First-principles data

| Formula | Symmetry | Case | experiment | Functional | Volume per atom [Å³ per atom] |
|---|---|---|---|---|---|
| cubic perovskite barium titanium oxide | - | - | volume = 12.89 Å³/atom (diffraction) | PET-OMAD-S+D3(BJ) (machine-learned potential) | 12 |
| GaIn3Te4 | I422 | -0.8% strain applied along the [001] axis | - | optB88-vdW | 33 |
| VMoS2Se2 | P-6m2 | under biaxial strain of +0.75% in the (0001) plane | - | PBE+D3(BJ) | 18 |
| Fe3Co3Ni4 | P4mm | - | - | MEAM (force field) | 11 |
| Ti3HfCN | Amm2 | -1% strain applied along the [100] axis | - | PET-OMAD-S (machine-learned potential) | 13 |
| ZrHfSnSrO6 | R3m | under biaxial strain of -1.5% in the (0001) plane | - | PBE | 14 |
| TiNbN2 | P4/mmm | - | - | MACE-MPA-0 (machine-learned potential) | 10 |
| Zn4Te3S | Cm | - | - | Stillinger-Weber (force field) | 26 |